## trigonal TaMoCN (P$\bar{3}$m1, #164), P replacing C (PC), on 1 of 8 sublattice sites
MS2 results
DOS within ~0.4 eV of E$_F$: 0.322 states/eV per atom

## tetragonal Sr$_2$Pt$_4$Zn$_3$Ga (P$\bar{4}$m2, #115), neutral antisite Ga on the Zn sublattice (GaZn) (4-fold site), 30-atom simulation cell
HSE06 results
DOS within ~0.4 eV of E$_F$: 0.286 states/eV per atom

## TaWSi (Pnma), neutral W vacancy, 24-atom cell
PBEsol results
DOS within ~0.4 eV of E$_F$: 0.499 states/eV per atom

## tetragonal Ru$_2$ZnAl$_3$ (P4/mmm, #123), Ag replacing Zn (AgZn), on 1 of 4 sublattice sites
rMS-RPBEl results
remark: doubtful
DOS within ~0.4 eV of E$_F$: 0.299 states/eV per atom

## rhombohedral BaPdCuSi (R3m, #160)
LDA results
DOS within ~0.4 eV of E$_F$: 0.478 states/eV per atom

## orthorhombic Hf$_3$AlN (Cmcm, #63), W replacing Hf (WHf) (15-fold site), on 1 of 18 sublattice sites
HSE06 results
DOS within ~0.4 eV of E$_F$: 0.339 states/eV per atom

## cubic RuCu$_3$Al$_8$ (Pm$\bar{3}$m, #221)
BEEF-vdW results
DOS within ~0.4 eV of E$_F$: 0.415 states/eV per atom

## hexagonal Fe$_3$Sn
HSEsol results
DOS within ~0.4 eV of E$_F$: 0.353 states/eV per atom
near-E$_F$ spin polarization: -32.36 %
largest local spin magnetic moment μ$_{spin}$: 3.012 μB
experiment: ordered moment = 2.2 μB (for Fe, saturation magnetisation)

## NbB3 (C2/c), Ta substituting for Nb, 25% Ta
SCAN results
DOS within ~0.4 eV of E$_F$: 0.229 states/eV per atom

## monoclinic V$_4$AgAuS$_8$ (Cm, #8)
rSCAN results
DOS within ~0.4 eV of E$_F$: 0.570 states/eV per atom

## tetragonal La$_2$Ir$_4$CuP$_3$ (P$\bar{4}$m2, #115), Lu replacing La (LuLa), on 1 of 6 sublattice sites
r²SCAN-L results
DOS within ~0.4 eV of E$_F$: 0.406 states/eV per atom

## monoclinic W$_2$S$_3$ (P2$_1$/m, #11)
SOGGA11 results
DOS within ~0.4 eV of E$_F$: 0.349 states/eV per atom